First-principles data

CoNi₃Ge₂Si₂ (No. 6) | GGA-PBEsol | energy of formation -0.47 eV/atom
NbWMo2S8 (P-6m2) | DFT-LDA | volume 17.3 Å³/atom
Fe₃TeO₆ (No. 146) | SevenNet-0 (machine-learned potential) | volume 11.6 Å³/atom
Cd₂HgSTe₂ (No. 156) | Stillinger-Weber (force field) | shear modulus (Hill average) 21.42 GPa | Young's modulus (Hill average) 55.88 GPa | elastic constant C11 76.79 GPa | elastic constant C12 32.38 GPa | elastic constant C13 31.58 GPa | elastic constant C33 84.50 GPa
diamond-cubic Ge (Fd-3m) | GGA-PBE (remark: doubtful) | density of states within about 0.4 eV of the Fermi level 0.039 states/eV per atom
BaSeS (No. 9) | PBE+D3(BJ) | mean electron mass 0.28 m_e
gamma-TiCu, at 6 GPa | PET-OMAD-S (machine-learned potential) (remark: without LO-TO splitting) | top optical phonon 321 cm-1
MoW₂N₃ (No. 190), +1% biaxial strain in the (11-20) plane | GGA-PBEsol | mean in-plane stress, positive in tension 7.687 GPa
trigonal Se (P3221) | DFT-LDA | calculated smallest direct gap 0.391 eV; vs measured: smallest direct gap 1.95 eV (at an unstated temperature)
TaNbP₂ (No. 25), -1.5% biaxial strain in the (010) plane, other dimensions held | r2SCAN meta-GGA | mean distance to the nearest neighbour 2.505 Å | shortest distance from Nb to its first shell of neighbours 2.505 Å | longest distance from Nb to its first shell of neighbours 2.516 Å
Ca₂ZrTiO₆ (No. 87) | GGA-PBE (remark: without LO-TO splitting) | top optical phonon 799 cm-1
GeSi₃O₈ (No. 71) | rev-vdW-DF2 | hole mass (harmonic mean over directions) 1.275 m_e
NbSnPtS₆ (No. 8), -0.8% biaxial strain in the (010) plane | PBE+D3(BJ) | longest distance from Nb to its first shell of neighbours 2.628 Å | strain normal to the (010) plane 0.304 %
MgSn3O4 (Cm), on the lattice of MgZn3O4 | r2SCAN meta-GGA | density of states within about 0.2 eV of the Fermi level 0.077 states/eV per atom
VSeO₄ (No. 14), spins alternating (010) planes | GGA-PBE | net moment 0.00 μB/atom
HgGeBr₅Cl, sheet | DFT-LDA (remark: doubtful) | electron affinity 5.63 eV
B₂NP (No. 38) | r2SCAN+D3(BJ) (remark: doubtful) | hole mass (harmonic mean over directions) 0.450 m_e
ZrSSe, sheet, +3% biaxial strain in its plane | GGA-PBEsol (remark: without LO-TO splitting) | top optical phonon 299 cm-1
tantalum diselenide, sheet | r2SCAN meta-GGA | work function 4.78 eV
Ba₂NF (No. 164), +4.5% biaxial strain in the (0001) plane, other dimensions held | GGA-PBE | hole mass (harmonic mean over directions) 3.029 m_e | energy relative to the unstrained cell 31.68 meV/atom | mean in-plane stress, positive in tension 4.533 GPa
HfZr3S8 (P-4m2) | GGA-PBE | lowest optical phonon at the zone centre (negative if imaginary) -65.40 cm⁻¹
Cu6Hg3As4S12 (R3), +1% uniaxial strain along [0001] | HSE06 hybrid DFT | calculated band gap 1.16 eV
TaSiC₂ (No. 156) | GGA-PBE | density of states within about 0.4 eV of the Fermi level 0.301 states/eV per atom
Ge₅C₇ (No. 156), at 1 GPa | rVV10 | change in volume -0.963 %
In₄GaAs₅ (No. 44) | DFT-LDA | energy of formation -0.22 eV/atom
Mg₂RuMnO₆ (No. 14) | PBE+U | volume 10.3 Å³/atom
CdZn5S5Se (P3m1), -1% biaxial strain in the (11-20) plane | GGA-PBE | lattice constant a 3.909 Å | lattice constant c 19.20 Å | density 4.395 g/cm³ | mean distance to the nearest neighbour 2.368 Å | shortest distance from Se to its first shell of neighbours 2.431 Å | longest distance from Se to its first shell of neighbours 2.460 Å
zirconium silicate (No. 65) | MACE-MPA-0 (machine-learned potential) | bulk modulus 227 GPa; vs measured: ZrSiO4 (zircon, I41/amd): bulk modulus 233.3 GPa (293 K, resonant ultrasound spectroscopy)
HfZrTi2Ge4Si4 (C2), +2.4% uniaxial strain along [100], other dimensions held | CHGNet 0.3.0 (machine-learned potential) | energy relative to the unstrained cell 4.246 meV/atom | uniaxial stress, positive in tension 3.232 GPa
ScTaSbP (No. 187) | GGA-PBEsol | energy of formation -0.84 eV/atom
anti-CdI2-type dititanium oxide, at 2 GPa | GGA-PBEsol | calculated band gap 0.00 eV
Mg₂Cd₃Sn₃O₈ (No. 5) | SevenNet-0+D3(BJ) (machine-learned potential) (remark: doubtful: it relaxed to a cell whose proportions differ from the given one's by over 8%) | lowest optical phonon at the zone centre (negative if imaginary) -56.56 cm⁻¹